Computed values

Formula  Symmetry  Case  observed  Functional  Remark  Result
CdF6Ru  R-3  -  -  LDA  -  DOS near EF (about ±0.2 eV) 0.803 states/eV per atom; spin polarization near EF -100 %; highest spin magnetic moment among all atomic sites 1.438 μ_B
Mo2NbRu  P4/mmm  -  -  LDA  -  DOS near EF (about ±0.2 eV) 1.047 states/eV per atom; average vF 3.897 10⁵ m/s
Bi2Hf3P2Zr  P3m1  -  -  PBEsol  -  DOS near EF (about ±0.2 eV) 0.262 states/eV per atom; Voigt–Reuss–Hill shear modulus 68.78 GPa; VRH Young's modulus 173.4 GPa; elastic stiffness constant C11 180.9 GPa; elastic stiffness constant C12 78.23 GPa; elastic stiffness constant C13 93.86 GPa
Ti3Co2Ir3  P-62m  -3.6% uniaxial strain along [0001], other dimensions held  -  PBEsol  -  DOS near EF (about ±0.2 eV) 0.954 states/eV per atom; E(ε) − E(0) 19.86 meV atom⁻¹; σ_uniaxial (tensile > 0) -13.70 GPa
AgAuScY  P4mm  -  -  SCAN+rVV10  -  DOS near EF (about ±0.2 eV) 0.609 states/eV per atom; average vF 5.305 10⁵ m/s
BiMoSb  I4/mmm  -  -  N12  -  DOS near EF (about ±0.2 eV) 0.563 states/eV per atom
V3W5  P4/mmm  in the Ta3W5 lattice  -  LDA  -  DOS near EF (about ±0.2 eV) 0.621 states/eV per atom
Cr3Hf2Mn  R-3m  [11-20] axis strained by +3.6%, remaining dimensions unchanged  -  r2SCAN  -  DOS near EF (about ±0.2 eV) 0.595 states/eV per atom; E(ε) − E(0) 17.30 meV atom⁻¹; σ_uniaxial (tensile > 0) 10.37 GPa
GaAl3N2As2  Cmm2  -  -  LDA  -  DOS near EF (about ±0.2 eV) 0.168 states/eV per atom
Hf3Se4Te2  P-3m1  -  -  r2SCAN+D3(BJ)  -  DOS near EF (about ±0.2 eV) 0.121 states/eV per atom
ruthenium monoboride  P6_3/mmc  -  -  SOGGA  -  DOS near EF (about ±0.2 eV) 0.756 states/eV per atom; average vF 3.920 10⁵ m/s
manganese ditelluride  P-3m1  -  MnTe2 (pyrite, Pa-3): ordered moment = 5 μB (for Mn)  BEEF-vdW  -  DOS near EF (about ±0.2 eV) 0.442 states/eV per atom; average vF 5.318 10⁵ m/s; spin polarization near EF 63.02 %; highest spin magnetic moment among all atomic sites 3.396 μ_B
CNRu2W2  Imm2  in the Ti2Ru2CN lattice  -  mBEEF  -  DOS near EF (about ±0.2 eV) 0.612 states/eV per atom
tantalum disulfide  R-3m  -  -  TM  -  DOS near EF (about ±0.2 eV) 0.537 states/eV per atom; average vF 4.969 10⁵ m/s
β-gold monoselenide  -  -  -  optB88-vdW  -  DOS near EF (about ±0.2 eV) 0.134 states/eV per atom
YAlGa  P-6m2  -  -  PBEsol  doubtful: it relaxed to a cell whose proportions differ from the given one's by over 8%  DOS near EF (about ±0.2 eV) 0.382 states/eV per atom; average vF 6.198 10⁵ m/s; Voigt–Reuss–Hill shear modulus 58.57 GPa; VRH Young's modulus 141.3 GPa; elastic stiffness constant C11 180.9 GPa; elastic stiffness constant C12 37.55 GPa
ScRhNiCu  F-43m  -  -  r2SCAN  doubtful: the average over energy may be far from the value at the Fermi level itself, and can even change the other way  DOS near EF (about ±0.2 eV) 0.567 states/eV per atom
diiron boride  C2/m  -  Fe2B (tetragonal CuAl2-type, I4/mcm): ordered moment = 1.9 μB (for Fe)  optB86b-vdW+SOC  -  DOS near EF (about ±0.2 eV) 0.739 states/eV per atom; highest spin magnetic moment among all atomic sites 1.969 μ_B; largest orbital moment magnitude on any atom 0.050 μ_B
ScZrSnN  P-3m1  on the lattice of ScTiSnN  -  HSE12+SOC  -  DOS near EF (about ±0.2 eV) 0.232 states/eV per atom
ScAuGe  P63mc  -  -  r2SCAN  -  DOS near EF (about ±0.2 eV) 0.320 states/eV per atom
Al3As3Bi2In2  Imm2  -  -  MS2  -  DOS near EF (about ±0.2 eV) 0.065 states/eV per atom
Co2Si6W  C222  -  -  r2SCAN  -  DOS near EF (about ±0.2 eV) 0.704 states/eV per atom
ordered Ta0.5Nb0.5Mo  P4/mmm  -  -  LDA  -  DOS near EF (about ±0.2 eV) 0.602 states/eV per atom; average vF 7.062 10⁵ m/s
Al2CuNi  Fm-3m  -  -  HSE06  -  DOS near EF (about ±0.2 eV) 0.177 states/eV per atom; average vF 13.29 10⁵ m/s; Voigt–Reuss–Hill shear modulus 68.83 GPa; VRH Young's modulus 178.8 GPa; elastic stiffness constant C11 190.4 GPa; elastic stiffness constant C12 127.1 GPa